Calculated properties

DFT (PBE) run on epsilon-indium sulfide, (0001)-oriented surface, 11.7 Å thick layer finished: electron affinity = 5.84 eV
r2SCAN meta-GGA run on Ti2BC in No. 11 finished: volume = 10.5 Å³ per atom
SevenNet-l3i5 (machine-learned potential) run on CaIrO3 in Cmcm finished: E_f = -1.67 eV/atom
DFT (PBE) run on Al2CaGe2 in No. 164 finished: volume = 21.9 Å³ per atom; vs experiment: volume 21.68 Å³/atom (293 K, diffraction)